Simulation summary

- cubic SnSi3C4 (P-43m), +1.6% uniaxial deformation along [111], cell otherwise fixed: r2SCAN meta-GGA m_e* 0.49 mₑ
- Li4NbO4 (I4/m): DFT (PBEsol) atomic volume 11 Å^3/atom
- NaFeO2 (R-3m), +1.6% uniaxial strain along [0001]: DFT-LDA atomic volume 9 Å^3/atom [experiment: unstrained NaFeO2 (Pna21): volume = 13.60 Å³/atom (diffraction)]
- cubic CuCo5S8 (F-43m), +0.5% equibiaxial strain in (111): PET-OMat-S (machine-learned potential) strain-induced change in total energy 0.057 meV/atom, mean in-plane stress (negative in compression) 0.565 GPa
- hexagonal NaLiBa2As2 (P-62m): DFT (PBE) directionally averaged hole effective mass (harmonic mean) 0.261 mₑ
- tetragonal NiCu3As2 (P-4m2): WC theoretical bandgap 0.0 eV
- hexagonal Ta2V3Si (P6_3/mmc), +4.5% equibiaxial strain in (0001): r2SCAN meta-GGA (remark: doubtful) strain-induced change in total energy 42.67 meV/atom
- tetragonal MnFeNi6 (P4/mmm), +1% equibiaxial strain in (100): MEAM (force field) strain-induced change in total energy 1.654 meV/atom, mean in-plane stress (negative in compression) 2.321 GPa
- monoclinic Ge3Si3N8 (Pm), uniaxial [100] strain of +1.5%: DFT (PBEsol) theoretical bandgap 3.2 eV
- tetragonal Ta2W2TiC5 (I4/mmm): SevenNet-l3i5 (machine-learned potential) enthalpy of formation -0.4 eV per atom
- orthorhombic Ba3ZrTi2O9 (Cmm2): DFT (PBEsol) m_e* 0.62 mₑ
- tetragonal YOCl (P4/nmm): DFT-LDA static dielectric constant ε_0 15
- orthorhombic Sn2SiGeO8 (Immm), +2% equibiaxial strain in (001): r2SCAN meta-GGA theoretical bandgap 1.3 eV
- Nb4C2PS (P-6m2), -2.4% biaxial strain in the (0001) plane: SevenNet-l3i5 (machine-learned potential) strain-induced change in total energy 10.70 meV/atom, mean in-plane stress (negative in compression) -5.269 GPa
- cristobalite-type BAsO4: DFT (PBEsol) (remark: without LO-TO splitting) highest Γ-point phonon frequency 941 cm-1
- trigonal SnSiC2 (P3m1), -0.75% equibiaxial strain in (0001): GW (G0W0 from PBE) theoretical bandgap 2.3 eV